| formula | symmetry | case | functional | remark | result | expt. |
|---|---|---|---|---|---|---|
| ordered Mg₀.₅Cd₀.₂₅Zn₀.₂₅O | Pm | - | r2SCAN | - | average electron effective mass 0.27 m_e | - |
| ordered W₀.₇₅Mo₀.₂₅SSe | Pm | -1.5% uniaxial deformation along [010] | GFN1-xTB (tight binding) | - | calculated Eg 1.31 eV | - |
| B2 NiAl | - | -1% uniaxial deformation along [110] | WC | - | calculated Eg 0.00 eV | unstrained NiAl (CsCl structure, Pm-3m): band gap = 0 eV (metallic, no gap) |
| WGeSi | I4mm | biaxial ε∥ = +1.5%, (001) plane | PET-MAD-S 1.6 (machine-learned potential) | - | mean atomic volume 14.5 Å³ per atom | - |
| ordered Na₀.₅Li₀.₅Cl₀.₅Br₀.₅ | R3m | -0.75% uniaxial deformation along [0001] | MS2 | - | average electron effective mass 0.41 m_e | - |
| SnCuO₂ | - | sheet | PBEsol | doubtful | average DOS within approximately ±0.2 eV of the Fermi level 0.281 states/eV per atom | - |
| ordered PbHf₀.₅Ti₀.₅O₃ | R3m | biaxial ε∥ = +1.5%, (112̄0) plane | PBEsol | - | mean atomic volume 13.3 Å³ per atom | - |
| B2 RuAl | - | biaxial ε∥ = -2.4%, (001) plane | r2SCAN | - | average DOS within approximately ±0.2 eV of the Fermi level 0.717 states/eV per atom; average vF 5.965 10⁵ m/s; strain energy 18.62 meV atom⁻¹; mean in-plane normal stress in the tension-positive convention -9.267 GPa | - |
| NiPtCu6 | Fm-3m | - | RPBE | - | mean atomic volume 12.8 Å³ per atom | - |
| Mn₃Co₃Al₂N₂ | Pmmm | - | MACE-MPA-0 (machine-learned potential) | - | Voigt–Reuss–Hill shear modulus 103.8 GPa; Young's modulus (Voigt–Reuss–Hill average) 262.3 GPa | - |
| LaScTe₃ | P3m1 | - | GW (G₀W₀@PBE) | - | calculated Eg 2.00 eV | - |
| TiAl2 | Cmmm | +2% uniaxial strain along [010] | EAM (force field) | without LO-TO splitting | top zone-centre optical mode 398 cm-1 | - |
| CrTiN2 | P63/mmc | - | r2SCAN | - | total magnetic moment per atom 0.51 μ_B/atom | - |
| LiGaO₂ | P4/mmm | - | PBEsol | - | ΔEf -1.94 eV per atom | - |
| TaP | I4₁md | - | PBEsol | without LO-TO splitting | top zone-centre optical mode 410 cm-1 | highest zone-centre phonon = 411 cm⁻¹ (single crystal, Raman at room temperature) |
| ordered In₀.₂₅Al₀.₇₅N | P3m1 | - | PBEsol | - | a-axis lattice constant 3.207 Å; unit-cell edge length c 10.46 Å; crystal density 4.487 g cm⁻³; average nearest-neighbor distance ⟨dNN⟩ 1.914 Å; shortest bond length from N to its first coordination sphere 1.873 Å; maximum first-shell bond length around nitrogen 2.067 Å | - |